r²SCAN run on Na2Be3O4 in C2, No. 5 finished: high-frequency dielectric constant ε∞ = 2.71, wavenumber of the softest optical phonon = 143 cm^-1, top of the phonon spectrum at Γ with the LO–TO correction applied = 1120 cm^-1, Pekar factor 1/ε∞ − 1/ε_0 = 0.244
HSE run on CuZnSn3P5 in C2, No. 5 finished: computed energy band gap = 0.99 eV
DD-r2SCANH with spin-orbit coupling run on AuScO2 in R-3m, No. 166 finished: computed energy band gap = 2.99 eV
r2SCAN+rVV10 run on xenotime-type scandium arsenate finished: crystallographic density Dx = 4.45 g/cm³, formation energy with respect to competing phases = -113 meV atom⁻¹, atomization energy per atom = 5.64 eV atom⁻¹
GGA-PBEsol run on BaPtGe3 in I4mm finished: phonon-limited electrical resistivity at 300 K in the lowest-resistivity direction = 16.90 uOhm cm, ρ_max/ρ_min over crystal directions = 1.50, phonon-limited electrical resistivity at 77 K from the Ziman formula = 3.24 uOhm cm, temperature coefficient of resistivity (TCR) due to electron-phonon scattering at 300 K = 0.36 % per K, electron momentum relaxation time at 300 K (Drude model) = 12.3 fs, DFT-PBEsol intraband plasma frequency = 4.58 eV
r²SCAN run on Sb(OH)F2 in Cc, No. 9 finished: magnetic moment per atom = 0.00 μ_B/atom
r2SCAN+rVV10 run on K2PdH8F12 in P-1 finished: magnetic moment per atom = 0.00 μ_B/atom
r2SCAN+rVV10 run on Li2La2Ge2I3 in P-3m1, No. 164 finished: heat of formation = -1.19 eV atom⁻¹
HSE run on Lu2Ag2CdSe5 in C2/m, No. 12 finished: computed smallest direct band-gap energy Eg,dir = 2.34 eV
isotropic Eliashberg theory in PBEsol run on Hf2NS in P6_3/mmc, No. 194 finished: superconducting critical temperature Tc from the isotropic Eliashberg equations = 4.3 K
r²SCAN run on rubidium cyanate in P4/nmm, No. 129 finished: crystallographic density Dx = 2.80 g/cm³, atomization energy per atom = 5.07 eV atom⁻¹
a learned potential, on a structure that the potential relaxed and DFT didn't run on Y2SnTe5Se2 in Cmcm, No. 63 finished: mean atomic volume of the structure optimised with a machine-learned potential and not with DFT = 27.52 Å3/atom, MLFF formation energy E_form of the MLFF-optimised structure without DFT re-optimisation = -1.049 eV atom⁻¹, ML-potential decomposition energy (negative if stable, structure relaxed by the potential and not by DFT) = 35 meV atom⁻¹
r2SCAN+rVV10 run on BeInAlTe4 in I-4, No. 82 finished: V/N = 30.2 Å3/atom
r2SCAN+D4 run on Al2(CN2)I4 in C2/m finished: heat of formation = -0.65 eV atom⁻¹
r²SCAN run on HfSnO3 in R3m, No. 160 finished: magnetic moment per atom = 0.00 μ_B/atom
r2SCAN+rVV10 run on Na2Li2TiS4 in I-42m finished: V/N = 23.9 Å3/atom
r²SCAN run on Na2BaUOS4 in Imm2, No. 44 finished: heat of formation = -1.88 eV atom⁻¹
r²SCAN run on OsB in P-6m2 finished: crystallographic density Dx = 16.18 g/cm³, atomization energy per atom = 7.42 eV atom⁻¹, D(EF) = 0.24 per eV per atom
r²SCAN run on K2GeCl6 in I4/m finished: r2SCAN electronic dielectric constant = 2.93
r²SCAN run on LiPt2Cu in P-6m2, No. 187 finished: heat of formation = -0.39 eV atom⁻¹
r2SCAN+rVV10 run on BaScPt2Bi2 in P3m1, No. 156 finished: heat of formation = -0.92 eV atom⁻¹
GGA-PBEsol run on PrPd5Cu2(100) surface in I4/mmm, No. 139 finished: electron work function = 4.39 eV
HSE06+D3 run on rhombohedral bismuth iodide finished: V/N = 40.3 Å3/atom; vs measured: volume = 42.23 Å³/atom (diffraction)
r²SCAN run on VW8AlSi2 in P4_2/mmc, No. 131 finished: reflectance at a wavelength of 58.4 nm from time-dependent density functional theory = 36.0 %, reflectance at a wavelength of 30.4 nm from time-dependent density functional theory = 0.32 %, attenuation length at a wavelength of 58.4 nm from time-dependent DFT = 7.9 nm, attenuation length at a wavelength of 30.4 nm from time-dependent DFT = 24.9 nm
r2SCAN+rVV10 run on rock-salt thallous iodide finished: heat of formation = -0.70 eV atom⁻¹; vs measured: TlI (Cmcm): formation enthalpy = -123.8 kJ/mol (298 K)
r²SCAN run on Zr2BSe in P6_3/mmc, No. 194 finished: heat of formation = -1.25 eV atom⁻¹
r²SCAN run on Si3P2 in C2/m, No. 12, temperature: 300 finished: largest principal value of the r2SCAN BTE lattice thermal conductivity tensor at 300 K = 75.29 W m-1 K-1, smallest principal value of the lattice thermal conductivity tensor at 300 K calculated with the r²SCAN functional = 8.29 W m-1 K-1, κL,max/κL,min (r2SCAN, 300 K) = 9.1, κL (avg., isotopically pure, 300 K, r2SCAN-BTE) = 41.41 W m-1 K-1, r2SCAN average phonon linewidth-to-frequency ratio at 300 K = 0.4 %, ratio of coherence conductivity κc to total lattice thermal conductivity κL at 300 K (BTE with the r2SCAN functional) = 0.0 %
r2SCAN+rVV10 run on ThScIn2Sn4 in P4/mmm, No. 123, nonmagnetic calculation finished: V/N = 24.8 Å3/atom
r²SCAN run on lithium calcium silicate in I-42m, No. 121, temperature: 300 finished: largest principal value of the r2SCAN BTE lattice thermal conductivity tensor at 300 K = 8.94 W m-1 K-1, κL (avg., isotopically pure, 300 K, r2SCAN-BTE) = 8.05 W m-1 K-1, 4ph scattering rate Γ_4ph normalised by the total rate for heat-carrying modes at 300 K (BTE with r2SCAN force constants) = 12 %, phonon mean free path at 50% cumulative lattice thermal conductivity at 300 K (BTE, r2SCAN) = 21.2 nm
r²SCAN run on RbZnAsO4 in P2_1, No. 4 finished: heat of formation = -1.74 eV atom⁻¹
r²SCAN run on In3Pb in Pm-3m, No. 221 finished: crystallographic density Dx = 8.27 g/cm³, atomization energy per atom = 2.48 eV atom⁻¹, D(EF) = 0.45 per eV per atom
r2SCAN, averaged at 300 K run on SrCdZnP2 in P2_1/m, No. 11 finished: mean hole effective mass mh* = 0.40 mₑ